1. magnesium antimonate (#162): HSE06 calculated band gap 4.3 eV; vs observed: MgSb2O6 (P42/mnm): optical gap 4.3 eV (powder, optical)
2. scheelite-type silver(I) perrhenate: evGW0 calculated band gap 4.6 eV
3. Ba3Fe3Ge2NbO14 (P321): HSE06 calculated band gap 4.1 eV
4. zinc-blende ZnSe (F-43m): DD-RSH-CAM with spin-orbit coupling calculated band gap 3.0 eV; vs observed: band gap 2.7 eV (bulk)
5. CNSOF5 (#62): DD-r2SCANH calculated band gap 9.0 eV
6. FeSn2(CN)6 (#147): HSE06 calculated band gap 4.8 eV
7. Mg2Ag5Cd (C2/m): r2SCAN+rVV10 calculated band gap 0.0 eV
8. PbGa2O4 (#40): HSE06 calculated band gap 4.8 eV
9. Bi2MoO6 (C2/m): HSE06 calculated band gap 2.5 eV; vs observed: Bi2MoO6 (orthorhombic gamma (Aurivillius), Pca21): band gap 2.64 eV (powder, UV-visible diffuse reflectance)
10. Ba4SnS5 (#87): r2SCAN+rVV10 calculated band gap 1.9 eV
11. Co2ZnB (#12): PBEsol calculated band gap 0.0 eV
12. Ca7Pt24SnO48 (Cmmm): HSE06 calculated band gap 0.0 eV
13. Sc3IrO6 (#148), start: r²SCAN: GW (G0W0 from r2SCAN) calculated band gap 4.1 eV
14. Pt3Ge4 (#166): r2SCAN calculated band gap 0.0 eV
15. ZnAsS3 (#12): HSE06 calculated band gap 2.6 eV
16. CaBiTaO5 (#14): HSE06 calculated band gap 3.8 eV
17. In3GaO6 (#206): HSE06 calculated band gap 2.8 eV
18. Bi2O2Te (I4/mmm): HSE06 calculated band gap 0.3 eV
19. perovskite barium zirconium trisulfide (#62): HSE06 calculated band gap 1.8 eV; vs observed: band gap 1.96 eV (orthorhombic perovskite, single crystal, 80 K, photoluminescence)
20. Ca8Mn15GeSb16 (Cm): HSE06 calculated band gap 0.6 eV
21. GdSnSbO6 (#149): HSE06 calculated band gap 4.9 eV
22. GdNi4Al (#65): r2SCAN calculated band gap 0.0 eV
23. HgSn7(SCN)8F8 (Cm): HSE06+D3 calculated band gap 2.5 eV
24. LiTaTeO6 (#146): HSE06 calculated band gap 4.3 eV
25. monoclinic yttrium(III) oxide (#12): an optimally tuned hybrid with spin-orbit coupling calculated band gap 6.4 eV; vs observed: Y2O3 (cubic, Ia-3): band gap 5.6 eV
26. Ca3MgTe4 (#65): an optimally tuned hybrid with spin-orbit coupling calculated band gap 2.5 eV
27. triclinic nickel(II) metavanadate: HSE06 calculated band gap 3.6 eV
28. HgCd2S3 (Cc): HSEsol calculated band gap 1.4 eV
29. Mg3Ga2S6 (R-3m): G0W0 with spin-orbit coupling calculated band gap 3.0 eV
30. K3U4O12 (#229): HSE06 calculated band gap 1.5 eV
31. SrSiN2 (P21/c): HSE06 calculated band gap 4.1 eV; vs observed: optical gap 4.2 eV (roughly, at an unstated temperature)
32. InAsSe (#62): HSE06 calculated band gap 1.3 eV